Simulation summary

Within PBEsol, Nb2W3 [C2/m] is found to have a volume per atom of 16 Å³ per atom. Within PBE+U, Gd2OsSi3 [P6_3/mmc] is found to have a formation energy per atom of -0.6 eV atom⁻¹. ordered Hf0.5Zr0.5C [P4/mmm] was studied in LDA, where its density of electronic states g(E) within roughly 0.2 eV on either side of the Fermi level equals 0.145 states/eV per atom. Within optB88-vdW, MoSSe [P-6m2] is found to have a volume per atom of 20 Å³ per atom. Within r²SCAN, ordered Ba0.5Ca0.5F2 [P4/mmm] ((001) biaxial strain, ε∥ = +3%, ε⊥ = 0) is found to have a mean nearest-neighbour (NN) spacing of 2.519 Å, a shortest bond length from F to its first coordination sphere of 2.491 Å and a maximum distance from F to its first-shell neighbors of 2.966 Å. NiAs-type MoN [P63/mmc] (at 10 GPa) was studied in r2SCAN+rVV10, where its density of electronic states g(E) within roughly 0.2 eV on either side of the Fermi level equals 0.439 states/eV per atom and its average Fermi velocity equals 7.369 10⁵ m/s. VCl3 [R-3] was studied in rVV10 (remark: not the ground state), where its volume per atom equals 22 Å³ per atom. In experiments on VCl3 (R-3), the volume is 22.62 Å³/atom (diffraction). ZrW3Si2Ge2 [Pmm2] was studied in optB88-vdW, where its density of electronic states g(E) within roughly 0.2 eV on either side of the Fermi level equals 0.453 states/eV per atom.